Computed values

We ran DFT (LDA) on Ba2SnSi2O8 (space group P4bm) and found that its E_form is -2.98 eV/atom.

We ran SevenNet-l3i5 (machine-learned potential) on W3GaC (space group Pm-3m) (remark: without LO-TO splitting) and found that its highest Γ-point phonon frequency is 505 cm^-1.

When ferroelectric orthorhombic ZrO2 ([100] axis strained uniaxially by +1.2%) is calculated with rigid-ion Morse (force field), the E(ε) − E(0) is 2.134 meV atom⁻¹ and the uniaxial stress (tension positive) is 4.909 GPa.

When GaS (space group R3m) is calculated with r²SCAN+D4, the E_form is -0.82 eV/atom. Measurements on GaS (P63/mmc) find a formation enthalpy of -209.2 kJ/mol (298.15 K).

We ran RPBE on α-Si3N4 (-1% isotropic strain within the (11-20) plane) and found that its calculated min. direct gap is 4.717 eV. In the lab, unstrained Si3N4 (P31c) shows an optical gap of 5.6 eV (powder, diffuse reflectance edge).

When ordered In0.5GaAl0.5O3 (space group Cm) ([010] axis strained uniaxially by +3%) is calculated with SevenNet-l3i5 (machine-learned potential), the E(ε) − E(0) is 7.092 meV atom⁻¹ and the uniaxial stress (tension positive) is 6.498 GPa.

When TiSn2Se6 (space group R-3) (-1.5% isotropic strain within the (0001) plane) is calculated with r²SCAN+SOC, the N(E) within ~0.2 eV of EF is 0.270 states/eV per atom.

When LiAu2H6 (space group P321) is calculated with PET-OMat-S (machine-learned potential), the mean atomic volume is 9.4 Å³ per atom.